{"compound": "Tl4AsF", "space_group": "R-3m", "system": "+1% uniaxial strain along [11-20]", "method": "PBE", "remark": "doubtful", "density of states within about 0.2 eV of the Fermi energy [states/eV per atom]": 0.370}
{"compound": "3R-RhCuO2", "system": "+1.6% uniaxial strain along [1-100]", "experiment": "unstrained RhCuO2 (3-layer polytype, R-3m): band gap 1.9 eV (powder, absorption edge in diffuse reflectance)", "method": "HSE06", "computed band gap [eV]": 2.2}
{"compound": "Hf4CN2", "space_group": "I-4m2", "system": "-1.5% uniaxial strain along [110]", "method": "PET-OMat-S (machine-learned potential)", "energy relative to the unstrained structure [meV atom⁻¹]": 3.207, "σ (uniaxial, tension positive) [GPa]": -5.114}
{"compound": "wurtzite aluminium nitride", "system": "-0.75% biaxial strain in the (0001) plane", "experiment": "unstrained AlN (P63mc): volume 10.43 Å³/atom (diffraction)", "method": "AM05", "V/N [Å³ per atom]": 10}
{"compound": "face-centered cubic titanium", "system": "+1.6% uniaxial strain along [110]", "method": "r2SCAN", "density of states within about 0.2 eV of the Fermi energy [states/eV per atom]": 1.527, "average Fermi velocity [10⁵ m/s]": 3.629}
{"compound": "zinc silicon nitride (ZnSiN2)", "space_group": "P3m1, #156", "system": "at 1.5 GPa", "method": "GW (G0W0@PBE)", "computed minimum vertical band gap [eV]": 1.802}
{"compound": "AlGaCu2Te4", "space_group": "I-4, #82", "method": "PBE", "V/N [Å³ per atom]": 28}
{"compound": "ordered Sn0.25Si0.75O2", "space_group": "Immm, #71", "system": "-3% biaxial strain in the (001) plane", "method": "SevenNet-l3i5 (machine-learned potential)", "V/N [Å³ per atom]": 9}
{"compound": "V6Sr2BaO18", "space_group": "C222, #21", "method": "PBE+U", "V/N [Å³ per atom]": 16}
{"compound": "stannous sulfide (SnS)", "system": "2D form", "method": "HSE06", "computed minimum vertical band gap [eV]": 1.943}
{"compound": "V2Cu3Sb4", "space_group": "P6_3/mmc, #194", "system": "-2.25% uniaxial strain along [1-100], other dimensions held", "method": "r2SCAN", "density of states within about 0.4 eV of the Fermi energy [states/eV per atom]": 0.421, "energy relative to the unstrained structure [meV atom⁻¹]": 6.357, "σ (uniaxial, tension positive) [GPa]": -4.842}
{"compound": "In3GaAl2N6", "space_group": "P3m1", "method": "optB88-vdW", "remark": "doubtful: it includes the strain energy of another functional's geometry", "ΔHf [eV atom⁻¹]": -0.5}
{"compound": "MnCdTe2", "space_group": "Cmmm, #65", "system": "+1% biaxial strain in the (100) plane", "method": "PBE+rVV10L+U", "net magnetic moment μ [μ_B/atom]": 0.0}
{"compound": "hafnium germanate (HfGeO4)", "space_group": "Cmmm, #65", "system": "+5.4% shear strain between [001] and [100]", "method": "MACE-MPA-0+D3(BJ) (machine-learned potential)", "remark": "without LO-TO splitting", "highest phonon wavenumber at q = 0 (without LO–TO splitting) [cm-1]": 785}
{"compound": "hcp Fe", "space_group": "P63/mmc", "experiment": "Fe (cubic): density 7.9 g/cm³", "method": "PBEsol", "mass density [g/cm³]": 9.450, "mean nearest-neighbour distance [Å]": 2.378, "a-axis length [Å]": 2.429, "unit-cell edge length c [Å]": 3.840, "mean Fe-site bond distance (CN = 12) [Å]": 2.404}
{"compound": "In5SbSe9", "system": "2D form", "method": "HSE06@PBE", "computed band gap [eV]": 0.8}
{"compound": "CoNiSi4", "space_group": "R-3m", "method": "LDA", "remark": "doubtful: it includes the strain energy of another functional's geometry", "ΔHf [eV atom⁻¹]": -0.5}
{"compound": "In6As2PSb3", "space_group": "P31m, #157", "method": "PBE", "remark": "without LO-TO splitting", "highest phonon wavenumber at q = 0 (without LO–TO splitting) [cm-1]": 282}
{"compound": "GeSSe", "system": "2D form, -1.5% biaxial strain in its plane", "method": "PW91", "remark": "doubtful", "electron affinity [eV]": 5.9}
{"compound": "CoIrRu", "space_group": "P3m1, #156", "system": "-2.25% biaxial strain in the (0001) plane", "method": "PBEsol", "a-axis length [Å]": 2.584, "unit-cell edge length c [Å]": 6.390, "mass density [g/cm³]": 15.83, "mean nearest-neighbour distance [Å]": 2.548, "shortest Ir–X distance (X in the first shell) [Å]": 2.584, "largest Ir–ligand distance in the first coordination shell [Å]": 2.684}
{"compound": "AlGa7P3As5", "space_group": "Cm, #8", "system": "-1.6% biaxial strain in the (001) plane", "method": "r2SCAN+D3(BJ)", "computed minimum vertical band gap [eV]": 1.423}
{"compound": "KCu2TaSe4", "space_group": "Ama2", "system": "+2% biaxial strain in the (010) plane", "method": "PBEsol", "remark": "doubtful", "mean biaxial stress (tension positive) [GPa]": 1.023}
{"compound": "TaTiSi2", "space_group": "Pmm2, #25", "system": "at 2.5 GPa", "method": "r2SCAN", "V/N [Å³ per atom]": 15}
{"compound": "RePrGdB2", "space_group": "Pnma, #62", "method": "PBE+U", "a-axis length [Å]": 7.060, "cell parameter along the b axis [Å]": 5.379, "unit-cell edge length c [Å]": 10.42}